First-principles data

Task: estimate the r2SCAN result for a Bi-for-vanadium substitution (Bi_V) in HfVO4 [Pmn21] (substituted fraction x = 1/4).
Answer: calculated widest DOS gap near the Fermi level E_F 0.644 eV and calculated ε(lowest unoccupied) − ε(highest occupied) 0.644 eV

Q: What does PBEsol give for a neutral N monovacancy (V_N) (next to 3 Si and 1 Zn) in zinc silicon nitride (ZnSiN2) [R3m] (-1.2% biaxial epitaxial strain on (0001) (ordered-phase indexing), 28-atom simulation cell)?
A: The calculated widest DOS gap near the Fermi level E_F is 0.502 eV and the calculated ε(lowest unoccupied) − ε(highest occupied) is 0.000 eV.

Task: estimate the HSE06@PBE result for a neutral Se monovacancy (V_Se) (site 4 of 7) in W4SSe7 [P3m1] (simulation box of 36 atoms).
Answer: calculated widest DOS gap near the Fermi level E_F 1.242 eV and calculated ε(lowest unoccupied) − ε(highest occupied) 1.242 eV

Task: estimate the HSE06 result for a neutral Ga monovacancy (V_Ga) (site 1 of 3) in InGa3Al2N6 [Pm] (simulation box of 24 atoms).
Answer: calculated widest DOS gap near the Fermi level E_F 1.268 eV, calculated ε(lowest unoccupied) − ε(highest occupied) 1.268 eV, net magnetic moment of the simulation cell (spin only) 3 μ_B and highest spin magnetic moment among all atomic sites 0.564 μ_B

Task: estimate the HSEsol result for a Nb-for-Zr substitution (Nb_Zr) (site 1 of 2) in HfZr3O8 [I-42m] (substituted fraction x = 1/6).
Answer: calculated widest DOS gap near the Fermi level E_F 3.079 eV, calculated ε(lowest unoccupied) − ε(highest occupied) 1.948 eV, net magnetic moment of the simulation cell (spin only) 1 μ_B and highest spin magnetic moment among all atomic sites 0.851 μ_B

Q: What does rVV10 give for a Ga-for-Ge substitution (Ga_Ge) (next to 3 S) in SnGeSSe [Pm] (substituted fraction x = 1/8)?
A: The calculated widest DOS gap near the Fermi level E_F is 0.614 eV and the calculated ε(lowest unoccupied) − ε(highest occupied) is 0.000 eV.

Task: estimate the PBEsol result for a Sn-for-In substitution (Sn_In) in Y2Sc2InN5 [R3m] (substituted fraction x = 1/4).
Answer: calculated widest DOS gap near the Fermi level E_F 0.413 eV and calculated ε(lowest unoccupied) − ε(highest occupied) 0.000 eV

Task: estimate the HSE06@PBE result for trilead tetraoxide (Pb3O4) [P42/mbc].
Answer: calculated widest DOS gap near the Fermi level E_F 2.021 eV and calculated ε(lowest unoccupied) − ε(highest occupied) 2.021 eV
As measured, it has a band gap of 2.1 eV (diffuse reflectance spectroscopy).

Task: estimate the LAK result for Nb substituting for W (site 2 of 2) in MgZnW2O8 [P2] (1 in 4).
Answer: calculated widest DOS gap near the Fermi level E_F 3.357 eV and calculated ε(lowest unoccupied) − ε(highest occupied) 0.000 eV

Task: estimate the r2SCAN result for a Si-for-Al substitution (Si_Al) in VCr2AlO6 [R3] (substituted fraction x = 1/4) (remark: not the ground state).
Answer: calculated widest DOS gap near the Fermi level E_F 0.610 eV and calculated ε(lowest unoccupied) − ε(highest occupied) 0.000 eV

Task: estimate the PBE result for RbBr [P4/mmm] (under +1% of biaxial strain in the (001) plane).
Answer: calculated widest DOS gap near the Fermi level E_F 4.380 eV and calculated ε(lowest unoccupied) − ε(highest occupied) 4.380 eV
When unstrained RbBr (Fm-3m) is measured, the band gap is 7.2 eV.

Task: estimate the PBE0 result for K2TaNbO6 [P4/mmm].
Answer: calculated widest DOS gap near the Fermi level E_F 3.811 eV and calculated ε(lowest unoccupied) − ε(highest occupied) 3.811 eV
In the lab, KTa0.5Nb0.5O3 (alloy) shows a band gap of 3.6 eV.